DFT (PBEsol) run on Cr₃Fe₂Ni₂ (No. 44), 15 GPa (remark: doubtful) finished: net moment = 0.16 μB/atom
rev-vdW-DF2 run on Sc₄LiAg₃ (No. 123) finished: density of states within about 0.2 eV of the Fermi level = 0.934 states/eV per atom
r²SCAN+D3(BJ) run on C₆H₃Cl₃ (No. 15), ε_biax = -1.6% in the (001) plane finished: volume = 14.2 Å³/atom
MACE-MPA-0 (machine-learned potential) run on BaPtZn₃ (No. 221) finished: shear modulus (Hill average) = 28.01 GPa, Young's modulus (Hill average) = 73.12 GPa, elastic constant C11 = 158.2 GPa, elastic constant C12 = 14.77 GPa, elastic constant C44 = 13.11 GPa, Poisson's ratio (Hill average) = 0.305
r²SCAN+D3(BJ) run on fcc Ar (No. 225), 1.5 GPa finished: mean electron mass = 0.51 m_e; vs expt.: Ar (solid, Fm-3m) at ambient pressure: electron mass 0.5 m_e (from Wannier series of Xe impurity, impurity exciton spectra)
r2SCAN meta-GGA run on W₄Ru₂CoCu (No. 38) finished: volume = 14.1 Å³/atom
HSE06 hybrid DFT run on Na₃PS₄ (No. 31), using the Na₃PSe₄ cell parameters finished: calculated smallest direct gap = 3.605 eV; vs expt.: unstrained Na3PS4 (P-421c): band gap 4.05 eV (powder, UV-vis diffuse reflectance)
HSE06 hybrid DFT run on Ti₂NbHfSi₄ (No. 47) finished: density of states within about 0.2 eV of the Fermi level = 0.393 states/eV per atom
HSE06+D3 run on C₂₂H₁₄ (No. 2), 0.5 GPa finished: volume = 9.0 Å³/atom; vs expt.: C22H14 (P-1) at ambient pressure: volume 9.68 Å³/atom (293 K, diffraction)
MEAM (force field) run on FeCo₈ (No. 139), +0.8% axial strain in the [100] direction finished: energy relative to the unstrained cell = 0.514 meV/atom, uniaxial stress, positive in tension = 1.832 GPa
GFN1-xTB (tight binding) run on 2H-WS₂, +1.2% shear deformation between [1-100] and [0001] (remark: doubtful: it relaxed to a cell whose proportions differ from the given one's by over 8%) finished: energy relative to the unstrained cell = 0.098 meV/atom, shear stress = 0.143 GPa
DFT (PBEsol) run on ScTiCu₄In₂ (No. 107) finished: density of states within about 0.4 eV of the Fermi level = 0.658 states/eV per atom, energy relative to the P4/mmm order with 100% unlike pairs = 139.9 meV/atom
r2SCAN meta-GGA run on Ba5AuZn4 (P4/mmm), -0.75% uniaxial strain along [100] finished: volume = 33.3 Å³/atom
DFT (PBEsol) run on NiBi₂O₆ (No. 136), ferromagnetic order (remark: doubtful) finished: energy of formation = -0.89 eV/atom
WC run on Li₂ZnSi (No. 216) finished: energy of formation = -0.27 eV/atom
HSE06+D3 run on GeCl₃ (No. 148) finished: calculated band gap = 4.88 eV